* B2 Na1 O6 Ta1 (#148): DFT-r2SCAN modulus of rigidity (G) 44 GPa, Young's modulus 108 GPa
* Hf1 Pt1 Si1 (#216): DFT-PBE formation energy per atom -0.99 eV atom⁻¹
* Ga1 H8 Na1 (#20): DFT-r2SCAN net magnetization 0.00 Bohr magnetons per atom
* O3-NaScO₂: DFT-r2SCAN crystallographic density D_x 3.57 g/cm³, formation energy with respect to competing phases -195 meV per atom, cohesive energy E_c 5.81 eV atom⁻¹
* NaB2F7 (P21): DFT-PBE crystallographic density D_x 1.78 g/cm³, formation energy with respect to competing phases -3 meV per atom, cohesive energy E_c 5.07 eV atom⁻¹
* MgSnN2 (Pna21): DD-RSH-CAM with spin-orbit coupling calculated bandgap energy 2.76 eV [experimental value: MgSnN2 (alloy, Fm-3m): band gap 2.3 eV]
* CuMnSeI (I212121): DFT-r2SCAN formation energy per atom -0.52 eV atom⁻¹
* Cr3C (Pnma): DFT-r2SCAN crystallographic density D_x 7.16 g/cm³, formation energy with respect to competing phases 113 meV per atom, cohesive energy E_c 4.41 eV atom⁻¹, density of states at the Fermi level 0.60 per eV per atom
* La1 Li1 O4 Ti1 (#82): PBEsol, harmonic minimum PBEsol ω_opt at Γ (< 0 if imaginary) 156 cm-1, highest Γ-point phonon frequency without LO-TO splitting (PBEsol) 722 cm-1, PBEsol frequency of the softest cell-doubling mode (negative values denote imaginary modes) 65 cm-1, most negative phonon frequency (PBEsol, 0 if no imaginary modes) 0 cm-1, maximum phonon frequency (PBEsol) 812 cm-1, ⟨ω_ph⟩ from PBEsol 361 cm-1
* Au1 Mg3 (#185): DFT-r2SCAN atomic volume 19.9 A^3/atom [experimental value: Au1 Mg3 (P-3c1): volume 19.73 Å³/atom (diffraction)]
* Li8O(BO3)2 (P-1): DFT-r2SCAN crystallographic density D_x 2.15 g/cm³, formation energy with respect to competing phases 32 meV per atom, cohesive energy E_c 4.95 eV atom⁻¹
* Cu1 Li5 O6 (#12): DFT-PBE crystallographic density D_x 3.02 g/cm³, formation energy with respect to competing phases 59 meV per atom, cohesive energy E_c 3.80 eV atom⁻¹, density of states at the Fermi level 0.37 per eV per atom
* Bi1 Rb1 Te2 (#166): DFT-PBE net magnetization 0.00 Bohr magnetons per atom
* Ba3 Co1 O5 (#140): a search for the first decomposition (r2SCAN+U), in part estimated by learned potentials reaction energy for O₂ evolution 3.45 eV per molecule, mass loss as O₂ in the first decomposition step 2.9 %
* CsCu2Cl3 (Cmcm): r2SCAN+rVV10 formation energy per atom -1.21 eV atom⁻¹
* Li3 O3 Y1 (#221): DFT-r2SCAN crystallographic density D_x 3.02 g/cm³, formation energy with respect to competing phases 166 meV per atom, cohesive energy E_c 4.98 eV atom⁻¹